{"formula": "LaPdPt3Al3", "sg": "#10", "xc": "r²SCAN", "R at 589 nm [%]": 60.60, "refractive index at a wavelength of 589 nm": 2.137, "absorption index k at 589 nm": 3.443, "refractive index at a wavelength of 193 nm": 1.718, "absorption index k at 193 nm": 1.605}
{"formula": "Ti4Ru", "sg": "#166", "xc": "PET-OMat-S (machine-learned potential)", "Voigt–Reuss–Hill shear modulus [GPa]": 55.23, "isotropic Young's modulus in the Voigt–Reuss–Hill (VRH) scheme [GPa]": 145.3, "C11 [GPa]": 208.5, "C12 [GPa]": 99.10, "C13 [GPa]": 85.94, "C33 [GPa]": 225.4}
{"formula": "MgRuO4", "sg": "#13", "case": "(0 0 1) surface, t_film = 10.1 Å", "xc": "r²SCAN", "average DOS within approximately ±0.2 eV of the Fermi level [states/eV per atom]": 0.598}
{"formula": "FeB-type hafnium monosilicide", "sg": "#62", "xc": "r²SCAN", "lattice parameter a [Å]": 6.864, "unit-cell edge length b [Å]": 3.769, "c [Å]": 5.221, "measured": "a = 6.889, b = 3.772, c = 5.223 Å (diffraction, on the paper's own axes)"}